Nb2B2C (R-3m) by DFT (PBE) → volume 10.1 Å³/atom
Ba3Al2N4 (Pnna) by r2SCAN meta-GGA → volume 17.7 Å³/atom
neodymium scandate (Pnma) by r2SCAN meta-GGA → volume 13.0 Å³/atom [observed: volume = 12.91 Å³/atom (diffraction)]
Co3YGe2 (P6/mmm) by r2SCAN meta-GGA → volume 14.3 Å³/atom